crystal & symmetry & case & theory & remark & result & observed \\
\hline
C$_{31}$H$_{19}$N$_{3}$ & No. 9 & (001) biaxial strain, ε = -1% & HSE06+D3(BJ) & - & theoretical band-gap energy 3.17 eV & - \\
Mg$_{6}$RhPt$_{5}$ & No. 65 & -1.5% uniaxial deformation along [010] & r2SCAN & - & near-Fermi-level density of states (DOS, window half-width ≈ 0.4 eV) 0.241 states/eV per atom; E$_{strained}$ − E$_{unstrained}$ 1.025 meV/atom; stress along the uniaxial loading direction (positive for tension) -1.291 GPa & - \\
Co$_{6}$NiTa$_{2}$V$_{2}$ & No. 156 & (0001) biaxial strain, ε = -3% & rMS-RPBEl & - & near-Fermi-level density of states (DOS, window half-width ≈ 0.4 eV) 0.795 states/eV per atom & - \\
Sn$_{4}$Se$_{5}$ & No. 87 & [100], [001] shear strain component = +4.5% & SCAN+rVV10 & - & theoretical band-gap energy 0.00 eV & - \\
ordered Mg$_{0.2}$Zn$_{0.8}$S$_{0.4}$Se$_{0.6}$ & No. 160 & - & GW (G0W0 from r2SCAN) & - & theoretical band-gap energy 2.96 eV & - \\
HfTa2W8 & C2/m & +0.75% uniaxial strain along [001] & r2SCAN & - & near-Fermi-level density of states (DOS, window half-width ≈ 0.4 eV) 0.500 states/eV per atom; E$_{strained}$ − E$_{unstrained}$ 0.820 meV/atom; stress along the uniaxial loading direction (positive for tension) 2.160 GPa & - \\
B1 gallium nitride & - & (110) biaxial strain, ε = -0.75% & PBEsol & - & V/N 9.3 Å^3/atom & unstrained GaN (P63mc): volume 11.52 Å³/atom (diffraction) \\
Mg$_{2}$PbZnTe$_{4}$ & No. 6 & constrained to the Mg$_{2}$HgZnTe$_{4}$ lattice & PBEsol & doubtful: the gap is so narrow that the bands may be inverted & effective mass of electrons 0.29 m_e & - \\